Simulation summary

- Bi2Te2Se (P21/m), (010) surface, 8.7 Å film: HSE06 (remark: doubtful: the cells may differ in a second way, such as a distortion that only some of them made, so their differences needn't come from the stated change) calculated lowest direct bandgap 1.198 eV; vs observed: bulk Bi2Te2Se (R-3m): band gap 0.3 eV
- rhombohedral BaCeO3 (R-3c), (11-20) surface, 9.4 Å film: HSE06 calculated lowest direct bandgap 4.032 eV; vs observed: bulk BaCeO3 (Pnma): optical gap 4.1 eV (at an unstated temperature, by optical absorption spectroscopy)
- BaSrTe2 (P4/mmm): GLLB-SC calculated lowest direct bandgap 3.312 eV
- Al1 Na1 P2 Se6 (C2), isolated sheet, 3 layers thick: r2SCAN+rVV10 calculated lowest direct bandgap 2.569 eV
- ordered In0.5Al0.5S (C2), (100) surface, d_slab = 10.0 Å: HSEsol calculated lowest direct bandgap 1.912 eV
- Br2 Cd1 Cl2 Rb2 (I4/mmm): BEEF-vdW calculated lowest direct bandgap 3.068 eV
- ilmenite-type zinc metastannate (R-3), (10-11) surface, d_slab = 4.4 Å: HISS calculated lowest direct bandgap 4.127 eV; vs observed: bulk ZnSnO3 (R-3): band gap 3.7 eV (powder, optical absorption)
- Al2 As3 B1 (Imm2): PBEsol calculated lowest direct bandgap 0.906 eV
- SrYAgSe3 (P21/m), (100) surface, 8.0 Å film: HSEsol calculated lowest direct bandgap 2.123 eV
- In1 La1 O1 Se2 (Aem2), (110) surface, d_slab = 7.9 Å: HISS calculated lowest direct bandgap 2.652 eV
- ceria (CeO2) (Fm-3m), (111) surface, d_slab = 9.3 Å: HISS calculated lowest direct bandgap 4.346 eV; vs observed: bulk CeO2 (cubic fluorite, Fm-3m): smallest direct gap 3.27 eV (powder, UV-vis absorption)
- Ba1 Cd2 Cs2 O4 (C2/m), (010) surface, d_slab = 5.9 Å: HSE06 calculated lowest direct bandgap 2.884 eV